DFT results

Boltzmann equation in the hybrid HSE06 predicts that Ca3Al3NbSi2O14 in P321 has a share of the lattice thermal conductivity that is tunnelling between modes at 300 K by the Boltzmann equation in HSE06 of 49.12 %, a ratio of the best direction's lattice thermal conductivity to the worst's at 300 K by the Boltzmann equation in HSE06 of 1.15, a lattice thermal conductivity in its worst direction at 300 K by the Boltzmann equation in HSE06 of 1.65 W/(m K), a mean width of the phonons, as a share of their frequency, in HSE06 at 300 K of 4.7 % and a mean lattice thermal conductivity at 300 K by the Boltzmann equation in HSE06 of 1.73 W/(m K).
Boltzmann equation in the hybrid HSE06 gives Ag2SnTe4Zn in I-4 a share of the lattice thermal conductivity that is tunnelling between modes at 300 K by the Boltzmann equation in HSE06 of 3.98 %, a ratio of the best direction's lattice thermal conductivity to the worst's at 300 K by the Boltzmann equation in HSE06 of 1.03, a lattice thermal conductivity in its worst direction at 300 K by the Boltzmann equation in HSE06 of 1.83 W/(m K), a mean width of the phonons, as a share of their frequency, at 300 K by the Boltzmann equation in HSE06 of 3.27 % and a mean lattice thermal conductivity in HSE06 at 300 K of 1.9 W/(m K).
Boltzmann equation in the hybrid HSE06 predicts that BaCaSi in Pnma has a share of the lattice thermal conductivity that is tunnelling between modes at 300 K by the Boltzmann equation in HSE06 of 5.85 %, a ratio of the best direction's lattice thermal conductivity to the worst's at 300 K by the Boltzmann equation in HSE06 of 1.25, a lattice thermal conductivity in its worst direction at 300 K by the Boltzmann equation in HSE06 of 1.79 W/(m K), a mean width of the phonons, as a share of their frequency, in HSE06 at 300 K of 2.0 % and a mean lattice thermal conductivity at 300 K by the Boltzmann equation in HSE06 of 1.98 W/(m K).
Boltzmann equation in the hybrid HSE06 predicts that GePY2 in Cmcm has a share of the lattice thermal conductivity that is tunnelling between modes at 300 K by the Boltzmann equation in HSE06 of 1.98 % and a mean width of the phonons, as a share of their frequency, at 300 K by the Boltzmann equation in HSE06 of 0.88 %.
Boltzmann equation in the hybrid HSE06 predicts that α-cadmium diphosphide has a share of the lattice thermal conductivity that is tunnelling between modes at 300 K by the Boltzmann equation in HSE06 of 0.52 %, a ratio of the best direction's lattice thermal conductivity to the worst's at 300 K by the Boltzmann equation in HSE06 of 1.15, a lattice thermal conductivity in its worst direction at 300 K by the Boltzmann equation in HSE06 of 9.69 W/(m K), a mean width of the phonons, as a share of their frequency, at 300 K by the Boltzmann equation in HSE06 of 0.98 %, a mean lattice thermal conductivity at 300 K by the Boltzmann equation in HSE06 of 10.19 W/(m K) and a mean lattice thermal conductivity in HSE06 at 300 K in grains of 20 nm of 1.5 W/(m K). Experimentally, CdP2 (P43212) has a thermal conductivity of 15 W/(m K) (single crystal, 300 K).
Boltzmann equation in the hybrid HSE06 predicts that B2O6PbSn in R-3 has a share of the lattice thermal conductivity that is tunnelling between modes at 300 K by the Boltzmann equation in HSE06 of 5.90 %, a ratio of the best direction's lattice thermal conductivity to the worst's at 300 K by the Boltzmann equation in HSE06 of 1.76, a lattice thermal conductivity in HSE06 at 300 K in the worst direction of 2.78 W/(m K), a mean width of the phonons, as a share of their frequency, at 300 K by the Boltzmann equation in HSE06 of 1.93 % and a mean lattice thermal conductivity at 300 K by the Boltzmann equation in HSE06 of 4.18 W/(m K).
Boltzmann equation in the hybrid HSE06 predicts that CaSnO3 in Pnma has a share of the lattice thermal conductivity that is tunnelling between modes at 300 K by the Boltzmann equation in HSE06 of 8.13 %, a ratio of the lattice thermal conductivity in HSE06 at 300 K in the best direction to that in the worst of 1.1, a lattice thermal conductivity in HSE06 at 300 K in the worst direction of 6.33 W/(m K), a mean width of the phonons, as a share of their frequency, in HSE06 at 300 K of 2.1 % and a mean lattice thermal conductivity at 300 K by the Boltzmann equation in HSE06 of 6.70 W/(m K). Measurements on CaSnO3 (Pnma) find a thermal conductivity of 0.0327 W/(cm K) (318.7 K, specimen density 5.08 g/cm3, 0.57% water absorption).